Simulation summary

monoclinic MoV3O8 in C2/m, +1.5% equibiaxial strain in (001), other strain components zero by DFT (r2SCAN) -> mean nearest-neighbour (NN) spacing 1.946 Å, distance from vanadium to the closest atom in its first coordination shell 1.950 Å, longest V bond length in the first coordination shell 2.004 Å
monoclinic SnGeTe2 in Cm, -1.5% equibiaxial strain in (100), other strain components zero by DFT (r2SCAN) -> calculated E_gap 0.00 eV
tetragonal NiFe in P4mm, initial space group Cmm2 by PET-OMat-S (machine-learned potential) -> volume 11.2 A^3/atom; vs measured: NiFe (P4/mmm): volume 11.49 Å³/atom (diffraction)
trigonal Zn2SeTe in P3m1 by SevenNet-0 (machine-learned potential) -> heat of formation -0.58 eV per atom
trigonal AuGaTe2 in P3m1 by DFT-LDA -> a 4.392 Å, unit-cell parameter c 7.055 Å, theoretical density 7.353 g/cm³, mean nearest-neighbour (NN) spacing 2.636 Å, distance from tellurium to the closest atom in its first coordination shell 2.590 Å, longest Te bond length in the first coordination shell 2.752 Å
GeZrO4 in Cmmm, +1% uniaxial strain along [010] by PET-MAD-S 1.6 (machine-learned potential) -> strain energy Es 1.620 meV/atom, uniaxial stress (tension positive) 4.551 GPa
baddeleyite-type NbNO, +3% equibiaxial strain in (001), other strain components zero by DFT (PBEsol) (remark: doubtful) -> harmonic mean of the directional hole effective masses 1.145 m_e
monoclinic SnSiGe2O8 in C2/m, C2/m site ordering, fraction of unlike pairs = 67% by DFT-LDA (remark: doubtful: it includes the strain energy of another functional's geometry) -> E − E(P-1 ordering) -11.68 meV/atom